Simulation summary

Compound, Symmetry, System, experiment, Theory, Remark, Result
TiMoWC₃, #174, -, -, RPA@r²SCAN, -, ΔEf -0.11 eV atom⁻¹
Ga₄BAs₃Sb₂, #8, -, -, GW (G0W0@HSE06), -, theoretical band gap 1.10 eV
Heusler GaCo₂Ta, -, "(001) biaxial strain, ε∥ = -3.6%, ε⊥ = 0", -, WC, -, magnetic moment 0.44 μB/atom
L12 GaFe₃, #221, "(001) biaxial strain, ε = -2%", -, PBEsol+DMFT, -, theoretical band gap 0.00 eV
zinc(II) sulfide (ZnS), #186, -, "volume 19.78 Å³/atom (16-layer polytype, diffraction)", DFT-PBEsol, -, atomic volume 19.2 Å^3/atom
Ca₂NaAsO, #123, -, -, DFT (LDA), -, ΔEf -1.95 eV atom⁻¹
PtPdAgMg, Pmmm, -, -, vdW-DF2, -, frequency of the lowest Γ-point optical mode (negative values denote imaginary frequencies) 75.54 cm⁻¹
Ga₅PN₂Sb₂, #160, -, -, PET-OMAD-S (machine-learned potential), without LO-TO splitting, top zone-centre optical mode 584 cm⁻¹
Al₃InSb₄, #215, at 1 gigapascals, -, PET-OMat-S (machine-learned potential), -, atomic volume 31.0 Å^3/atom
scheelite LuNbO4, I41/a, -, -, SCAN, -, theoretical band gap 4.24 eV
Zn₆CdPd₂, #189, -, -, vdW-DF3-opt2, -, N(E) within ~0.2 eV of EF 0.322 states/eV per atom
Zr₄SiGe, #74, -, -, DFT (r2SCAN), -, mass density 6.474 g/cm3; average nearest-neighbor distance 2.788 angstrom; length of lattice vector a 5.575 angstrom; cell parameter along the b axis 5.576 angstrom; unit-cell edge length c 15.37 angstrom; mean distance between the silicon site and the 9 closest atoms 2.864 angstrom
Ga₃PSb₂, #156, -, -, hybrid DFT (HSE06), without LO-TO splitting, top zone-centre optical mode 351 cm⁻¹
Cu₃Ti₅, #115, -, -, WC, -, theoretical band gap 0.00 eV
ZnAu2GeS2Se2, C2, -, -, DFT-PBEsol, -, Debye characteristic temperature from elastic data 159.4 K
WPtAg, P4/nmm, -2.4% biaxial strain in the (001) plane, -, hybrid DFT (HSE06), without LO-TO splitting, top zone-centre optical mode 230 cm⁻¹
TaNb2Hg6In3, Cmmm, on the lattice of TaNb2Au6In3, -, optB88-vdW, -, theoretical band gap 0.00 eV
SnLaAg, #139, -, -, DFT-PBEsol, -, bulk resistivity at room temperature 109.3 uOhm cm
Na2CdSnBr6, R3, -, -, AM05, -, electron effective mass m* 0.63 m_e
InHf₂N, #166, -, -, DFT-PBEsol, -, N(E) within ~0.2 eV of EF 0.361 states/eV per atom; ⟨vF⟩ 4.527 10⁵ m/s; polycrystalline shear modulus in the Voigt-Reuss-Hill approximation 84.70 GPa; Hill Young's modulus EH 214.5 GPa; C11 287.9 GPa; C12 71.61 GPa
Cu₄Mg₃S₅Se₂, #160, -, -, MACE-MPA-0 (machine-learned potential), without LO-TO splitting, top zone-centre optical mode 333 cm⁻¹
cadmium carbodiimide (CdCN₂), #122, -, CdCN2 (R-3m): volume 13.10 Å³/atom (diffraction), PET-OMAD-S+D3(BJ) (machine-learned potential), doubtful: it relaxed to a cell whose proportions differ from the given one's by over 8%, atomic volume 15.9 Å^3/atom
Zn₂Mg₂CsAs₃, #47, -, -, DFT-PBEsol, -, B0 33 GPa
Fe2CoPt3, P2/m, -, -, r²SCAN+rVV10, -, magnetic moment 1.62 μB/atom
AgLi₂NaI₄, #121, -, -, optB88-vdW, -, ΔEf -1.28 eV atom⁻¹
InSc3SeTe5, R3m, -, -, HSE06+D3(BJ), -, theoretical smallest valence-to-conduction band gap at the same k-point 1.718 eV
Ga₂YLa, #38, -, -, DFT-PBEsol, -, atomic volume 25.1 Å^3/atom
CdNaCsSe₂, #119, -, -, DFT (r2SCAN), -, directional harmonic mean hole mass ⟨1/mh*⟩⁻¹ 0.681 m_e
Ga₆PAs₅, #21, -, -, DFT (r2SCAN), -, mass density 5.112 g/cm3; average nearest-neighbor distance 2.420 angstrom; length of lattice vector a 5.630 angstrom; cell parameter along the b axis 16.89 angstrom; unit-cell edge length c 5.630 angstrom; mean distance between the gallium site and the 4 closest atoms 2.438 angstrom
ZrTaWMo, Pm, -, -, EAM (force field), -, B0 209 GPa
WMoRh2, P4/mmm, -, -, SOGGA, -, Debye characteristic temperature from elastic data 478.6 K
CdMgGe₂P₄, #82, -, -, optPBE-vdW, -, ΔEf -0.24 eV atom⁻¹